First-principles data

GGA-PBEsol gives Hf$_2$MoAu [Fm$\bar{3}$m, #225] a bulk modulus K of 173 GPa.
HSE06+D3(BJ) predicts that H$_3$BOF$_4$ [P$\bar{1}$, #2] (under 4.5 GPa) has a computed bandgap of 10.78 eV.
PET-OMat-S (machine-learned potential) predicts that Y$_3$MoO$_6$ [R$\bar{3}$, #148] has an average volume per atom of 14.5 Å³/atom.
r²SCAN predicts that CaF$_2$ (calcium fluoride) [P$\bar{6}$2m, #189] has an average volume per atom of 12.1 Å³/atom. Experiment gives CaF2 (Fm-3m) a volume of 13.59 Å³/atom (diffraction).
HISS predicts that Hf$_2$RhAu$_3$ [P4mm, #99] has a softest optical mode frequency at q = 0 (negative if unstable) of 72.74 cm^-1.
r²SCAN predicts that Ag2CdSnSe2Te2 [Fmm2] has a formation energy from the elements of -0.33 eV/atom.
r2SCAN+D3(BJ) predicts that ScBiSb2Se2Te4 [Pm] has a hole effective mass (harmonic mean over directions) of 0.262 m_0, a highest Γ-point phonon frequency of the simulation cell of 232.0 cm^-1 and an enthalpy of mixing ΔH$_{mix}$ from the Pm end members ScSb$_3$Se$_2$Te$_4$ and ScBi$_3$Se$_2$Te$_4$ of -1.060 meV atom⁻¹.
PET-OMat-S (machine-learned potential) gives NiTaO$_4$ [I$\bar{4}$m2, #119] (remark: doubtful: it relaxed to a cell whose proportions differ from the given one's by over 8%) a bulk modulus K of 142 GPa.
r2SCAN+rVV10 gives SnCdSe$_2$ [Pmmn, #59] (at the lattice parameters of SnZnSe$_2$) a R at 589 nm of 43.89 %, an index of refraction at 589 nm of 3.971, an index of refraction at 193 nm of 1.632 and an extinction coefficient at 193 nm of 2.104.
r²SCAN gives Li$_2$Ga$_2$S$_3$Se [C2, #5] (under +2.25% shear between [001] and [010]) a softest optical mode frequency at q = 0 (negative if unstable) of 99.22 cm^-1, a direction-averaged optical dielectric constant of 4.771 and a zero-frequency electronic refractive index (directional average) of 2.184.
LDA gives Ca$_2$MgNAs [P4/mmm, #123] an elastic tensor component C$_{44}$ of 66.84 GPa, a Poisson's ratio ν$_H$ in the Hill approximation of 0.181, a v$_L$ (polycrystal) of 6.824 km/s, an isotropic aggregate V$_S$ of 4.257 km/s and a Debye temperature from elastic constants of 530.6 K.
r²SCAN predicts that Cd$_2$HgZnSTe$_3$ [Amm2, #38] has a formation energy from the elements of -0.47 eV/atom.
GGA-PBEsol gives BaNi2P2 [I4/mmm] (+1.2% biaxial strain in the (001) plane) a cell length a of 3.905 Å, a c lattice constant of 11.69 Å, a calculated density of 5.901 g/cm3, a mean NN distance of 2.447 Å, a shortest Ni–X distance (X in the first shell) of 2.228 Å and a largest Ni–ligand distance in the first coordination shell of 2.228 Å. Experimentally, unstrained BaNi2P2 (I4/mmm) has a = 3.947, c = 11.82 Å.
LDA predicts that La2Ru2SiGe [Imma] has a computed bandgap of 0.00 eV.
rVV10+SOC predicts that ZrV$_2$S$_4$Se$_2$ [P$\bar{3}$m1, #164] ((0001) plane strained biaxially by -2.25%, remaining dimensions unchanged) has a magnetization M of 0.22 μ_B/atom.
PET-MAD-S 1.6 (machine-learned potential) predicts that K$_3$Lu$_3$Se$_2$S$_4$ [C2/m, #12] has an average volume per atom of 26.0 Å³/atom.
vdW-DF3-opt1 gives Cu3Au-type Pd$_3$Sn (remark: without LO-TO splitting) a maximum zone-center phonon frequency (no LO-TO splitting) of 212 cm^-1.
GGA-PBEsol gives RuRh$_5$ [Cmmm, #65] a Debye temperature from elastic constants of 531.9 K.
r²SCAN gives Ga2AlN2Sb [Cm] an average volume per atom of 15.4 Å³/atom.
r²SCAN gives MgYPt$_2$Si$_2$ [P$\bar{3}$m1, #164] a phonon-induced electrical resistivity parallel to the basal plane at 300 K of 15.68 micro-ohm cm, a phonon-limited resistivity along the c axis at 300 K of 62.71 micro-ohm cm, an electron-phonon coupling strength λ of 0.595 and an electron mean free path (EMFP) at 300 K of 6.867 nm.
r²SCAN predicts that Ta$_2$Co [I4/mcm, #140] ((110) in-plane biaxial strain of +2%) (remark: doubtful: the average over energy may be far from the value at the Fermi level itself, and can even change the other way) has an electronic DOS in a window of about ±0.2 eV centered on the Fermi energy of 0.863 states/eV per atom.
HSE06 predicts that BaAgO$_4$ [P$\bar{1}$, #2] has a formation energy from the elements of -0.79 eV/atom.
M06-SX gives SiGe [P$\bar{6}$m2, #187] a computed minimum direct band gap of 1.212 eV.
GGA-PBEsol gives YGa2AlAs4 [I-42m] an average volume per atom of 25.2 Å³/atom.
rVV10 gives Ti2TaGe2Si4 [C222] an average volume per atom of 15.3 Å³/atom.
r2SCAN0+SOC predicts that Ti2Ru3P2 [R3m] has a computed bandgap of 1.86 eV.
HSE12s gives Sc$_2$Ge [P4/nmm, #129] an electronic DOS in a window of about ±0.2 eV centered on the Fermi energy of 0.352 states/eV per atom.
vdW-DF2 predicts that ZnGa3Si4 [Imm2] (remark: doubtful: it includes the strain energy of another functional's geometry) has a formation energy from the elements of 0.63 eV/atom.
GGA-PBEsol gives Hf$_3$LiAl$_2$ [P4/mmm, #123] a formation energy from the elements of -0.11 eV/atom.
SCAN gives Mg2Al2Se3Te2 [P-3m1] a m$_e$* of 0.32 m_0.
PET-OMat-S (machine-learned potential) predicts that NiPt$_2$Ag$_3$Bi$_6$ [R$\bar{3}$, #148] has a polycrystalline shear modulus in the Voigt-Reuss-Hill approximation of 19.98 GPa, an isotropic Young's modulus in the Voigt–Reuss–Hill (VRH) scheme of 54.63 GPa, a highest Γ-point phonon frequency of the simulation cell of 157.7 cm^-1, an enthalpy of mixing ΔH$_{mix}$ from the P$\bar{3}$m1 end members PtAgBi$_2$ and NiAgBi$_2$ of 0.114 meV atom⁻¹, a Poisson's ratio ν$_H$ in the Hill approximation of 0.367 and a v$_L$ (polycrystal) of 2.891 km/s.
HSE06 predicts that Ta$_4$InC$_2$P [P$\bar{6}$m2, #187] has an electronic DOS in a window of about ±0.2 eV centered on the Fermi energy of 0.343 states/eV per atom, a polycrystalline shear modulus in the Voigt-Reuss-Hill approximation of 127.5 GPa, an isotropic Young's modulus in the Voigt–Reuss–Hill (VRH) scheme of 318.8 GPa, an elastic tensor component C$_{11}$ of 363.2 GPa, an elastic tensor component C$_{12}$ of 96.53 GPa and an elastic tensor component C$_{13}$ of 164.7 GPa.